Sb<sub>3</sub>AsSe<sub>6</sub>(0001) (R3, no. 146) by r2SCAN (remark: may be polar) -> γ<sub>surf</sub> 0.2 J/m²
BaCu<sub>2</sub>GeS<sub>4</sub>(10-12) (P3<sub>1</sub>21, no. 152) by r2SCAN -> E<sub>vac</sub> − E<sub>VBM</sub> 5.0 eV
GeSb4S7 (P-3m1), (10-13) surface by r2SCAN+rVV10 -> γ<sub>surf</sub> 0.3 J/m²
ZrCo<sub>2</sub>Si<sub>2</sub>(103) (I4/mmm, no. 139), NM calculation by PBEsol -> work function 4.6 eV
ScIr7 (Fm-3m), (111) surface by r2SCAN -> adsorption energy of H<sub>2</sub>O calculated with the r²SCAN functional -1.00 eV, adsorption energy of NH<sub>3</sub> calculated with the r²SCAN functional -1.23 eV, E<sub>ads</sub>(H<sub>2</sub>O) − E<sub>ads</sub>(NH<sub>3</sub>) (r2SCAN) 0.232 eV
Tl<sub>9</sub>HoTe<sub>6</sub> (I4/m, no. 87) by the study of doping limits (r2SCAN+rVV10, against HSE06's band edges) -> n-type doping limit below the conduction band minimum 0.28 eV, lowest Fermi level attainable by p-type doping, referenced to the VBM -0.51 eV
ScInTe<sub>3</sub> (Cmc2<sub>1</sub>, no. 36) by HSE06 -> calculated E<sub>g</sub>^dir 1.20 eV
N2S3O2 (C2/c) by r2SCAN+rVV10 -> net magnetic moment μ 0.0 Bohr magnetons per atom
Sn4TeS3 (Pm) by optB86b-vdW -> formation energy -0.4 eV per atom
SrWO<sub>4</sub> (P4/nbm, no. 125), NM calculation by r2SCAN -> D<sub>calc</sub> 6.38 g/cm^3, cohesive energy 6.37 eV per atom; vs experiment: SrWO4 (scheelite, I41/a): density 6.354 g/cm³
TlBiSe<sub>2</sub> (R-3m, no. 166) by r2SCAN -> calculated E<sub>gap</sub> 0.5 eV
Sr<sub>3</sub>Sc<sub>4</sub>O<sub>9</sub> (R3, no. 146), site: Sr1 by an estimate of Ce³⁺'s light (PBEsol ΔSCF and a learned potential's force constants) -> estimated Stokes shift for trivalent cerium 0.51 eV, estimated PL linewidth of each Ce(III) doublet component at T = 300 K 300 meV